Calculated properties

1. Fe₃Co₂Ni [Cmmm, No. 65]: PBE total magnetic moment per atom 2.05 μ_B/atom
2. barium manganese arsenide [I4/mmm, No. 139], antiferromagnetic order between adjacent (001) planes: AM05 total magnetic moment per atom 0.00 μ_B/atom
3. Lu3Fe3Ga8 [Immm]: PBE total magnetic moment per atom 0.43 μ_B/atom
4. L10 CoPt [P4/mmm, No. 123], antiferromagnetic order between adjacent (001) planes: rSCAN total magnetic moment per atom 0.00 μ_B/atom [lab value: CoPt (P4/mmm): net moment = 1.2 μB/atom]
5. CrFeAl₂Ge₂ [P4̄m2, No. 115]: PBE total magnetic moment per atom 0.48 μ_B/atom
6. FeCo3 [P-6m2]: PBE total magnetic moment per atom 1.83 μ_B/atom
7. K₂ReF₄Cl₂ [P4/mmm, No. 123], at p = 1.5 GPa: PBE total magnetic moment per atom 0.32 μ_B/atom
8. Li₂MnCu₂O₄ [Cmcm, No. 63]: r2SCAN total magnetic moment per atom 0.55 μ_B/atom
9. FeCdIn₈ [C222, No. 21]: LAK total magnetic moment per atom 0.20 μ_B/atom
10. MnCdB4H16 [Cmm2], on the lattice of MgCdB4H16: PBEsol total magnetic moment per atom 0.23 μ_B/atom
11. InGaCuO₄ [R3m, No. 160]: PW91 total magnetic moment per atom 0.14 μ_B/atom
12. Mn2SeTe, sheet: HSEsol total magnetic moment per atom 1.38 μ_B/atom